Computed values

OFR2 run on Cl4HgIn2Pb [No. 12], point defect Cd(In), 1 in 6 finished: calculated width of the largest electronic gap close to E_F = 0.796 eV, calculated energy separation between the highest filled and lowest empty states = 0.000 eV
r2SCAN+D3(BJ) run on KBaVF6 [P3m1], neutral Li interstitial, 27-atom cell finished: calculated width of the largest electronic gap close to E_F = 4.041 eV, calculated energy separation between the highest filled and lowest empty states = 0.000 eV
GW (G0W0@r2SCAN) run on ordered Cd0.5Hg0.5S [No. 122], point defect Cd(Hg)^0, 32-atom cell finished: calculated width of the largest electronic gap close to E_F = 0.810 eV, calculated energy separation between the highest filled and lowest empty states = 0.810 eV
hybrid DFT (HSE06) run on Cs3GaP2 [No. 14], point defect Hg(Ga) (site 1 of 2), 1 in 8 finished: calculated width of the largest electronic gap close to E_F = 1.094 eV, calculated energy separation between the highest filled and lowest empty states = 0.000 eV
PBE0-1/3 run on LiBaBO3 [P21/c], Na substituting for Li, 1 in 4 finished: calculated width of the largest electronic gap close to E_F = 7.607 eV, calculated energy separation between the highest filled and lowest empty states = 7.607 eV
B1WC run on scandium sesquisulfide [No. 70], point defect Ga(Sc) (site 2 of 2), 1 in 16 finished: calculated width of the largest electronic gap close to E_F = 1.801 eV, calculated energy separation between the highest filled and lowest empty states = 1.801 eV; vs observed: undoped Sc2S3 (Fddd): band gap 2.8 eV
r2SCANh run on thortveitite-type scandium pyrogermanate finished: calculated width of the largest electronic gap close to E_F = 6.129 eV, calculated energy separation between the highest filled and lowest empty states = 6.129 eV
hybrid DFT (HSE06) run on CrVO4-type aluminum orthophosphate, point defect Ge(P), 1 in 8 finished: calculated width of the largest electronic gap close to E_F = 5.625 eV, calculated energy separation between the highest filled and lowest empty states = 0.410 eV, total spin magnetic moment of the cell = 1 Bohr magnetons, maximum site-projected spin moment = 0.362 Bohr magnetons; vs observed: undoped AlPO4 (phase not stated): optical gap 8.1 eV
hybrid DFT (HSE06) run on lead metastannate [No. 15], point defect V(O)^0 (site 2 of 3), 40-atom cell finished: calculated width of the largest electronic gap close to E_F = 2.161 eV, calculated energy separation between the highest filled and lowest empty states = 2.161 eV; vs observed: undoped PbSnO3 (Fd-3m): band gap 2.8 eV (powder, UV-vis diffuse reflectance)
hybrid DFT (HSE06) run on AlIn6P5Sb2 [No. 1], point defect O(i)^0, 28-atom cell finished: calculated width of the largest electronic gap close to E_F = 1.000 eV, calculated energy separation between the highest filled and lowest empty states = 1.000 eV
v2-sregTM run on AlN7Sc6 [No. 12], point defect V(Sc)^0 (site 3 of 3), 42-atom cell finished: calculated width of the largest electronic gap close to E_F = 0.787 eV, calculated energy separation between the highest filled and lowest empty states = 0.000 eV
DFT (r2SCAN) run on HgSeTeZn [No. 6], point defect V(Te)^0 (next to 2 Hg and 2 Zn), 24-atom cell finished: calculated width of the largest electronic gap close to E_F = 0.469 eV, calculated energy separation between the highest filled and lowest empty states = 0.469 eV
hybrid DFT (HSE06) run on F6LuRb3 [No. 12] finished: calculated width of the largest electronic gap close to E_F = 7.949 eV, calculated energy separation between the highest filled and lowest empty states = 7.949 eV
DFT-LDA run on In2GaAlP4 [Pc], neutral P vacancy (next to 1 Al, 2 Ga and 1 In), 32-atom cell finished: calculated width of the largest electronic gap close to E_F = 0.496 eV, calculated energy separation between the highest filled and lowest empty states = 0.000 eV; vs observed: undoped Al0.25Ga0.25In0.5P (alloy, F-43m): band gap 2.25 eV (disordered alloy, at direct-indirect crossover composition)
HSE06+D3(BJ) run on Ga8S4Se3Te [No. 1], point defect Br(Se) (site 2 of 3), 1 in 6 finished: calculated width of the largest electronic gap close to E_F = 0.977 eV, calculated energy separation between the highest filled and lowest empty states = 0.000 eV
TM run on TiSn2S6, sheet finished: calculated width of the largest electronic gap close to E_F = 0.683 eV, calculated energy separation between the highest filled and lowest empty states = 0.683 eV
DD-r2SCANH run on Cd3HgMg2S6 [No. 8], point defect V(S)^0 (next to 3 Cd and 1 Mg), 36-atom cell finished: calculated width of the largest electronic gap close to E_F = 3.080 eV, calculated energy separation between the highest filled and lowest empty states = 3.080 eV
DFT (r2SCAN) run on YSeF [P-6m2], As substituting for Se, 12.5% As finished: calculated width of the largest electronic gap close to E_F = 1.381 eV, calculated energy separation between the highest filled and lowest empty states = 0.000 eV
B1WC run on Mg2SSe2Zn [No. 36], point defect As(Se), 1 in 16 finished: calculated width of the largest electronic gap close to E_F = 1.656 eV, calculated energy separation between the highest filled and lowest empty states = 1.379 eV, total spin magnetic moment of the cell = 1 Bohr magnetons, maximum site-projected spin moment = 0.310 Bohr magnetons
hybrid DFT (HSE06) run on In2GaPAs2 [Pm], neutral P-on-As antisite (site 1 of 4), 24-atom cell finished: calculated width of the largest electronic gap close to E_F = 0.699 eV, calculated energy separation between the highest filled and lowest empty states = 0.699 eV
HSEsol run on GeO4Ti [No. 47], point defect N(O) (next to 3 Ge), 6.25% N finished: calculated width of the largest electronic gap close to E_F = 2.880 eV, calculated energy separation between the highest filled and lowest empty states = 2.880 eV, total spin magnetic moment of the cell = 1 Bohr magnetons, maximum site-projected spin moment = 0.744 Bohr magnetons
DFT (r2SCAN) run on AsGa2In4P5 [No. 8], point defect V(P)^0 (site 5 of 5), 36-atom cell finished: calculated width of the largest electronic gap close to E_F = 0.388 eV, calculated energy separation between the highest filled and lowest empty states = 0.000 eV
GW (G0W0@HSE06) run on M-yttrium tantalate [No. 15] finished: calculated width of the largest electronic gap close to E_F = 6.367 eV, calculated energy separation between the highest filled and lowest empty states = 6.367 eV; vs observed: band gap 5.0 eV (transmittance)
DFT (r2SCAN) run on CsRhSe2 [No. 164], point defect V(Cs)^0, 36-atom cell (remark: doubtful: the moment doesn't fit the electron count, so bands are partly filled on this k-mesh) finished: calculated width of the largest electronic gap close to E_F = 1.128 eV, calculated energy separation between the highest filled and lowest empty states = 0.000 eV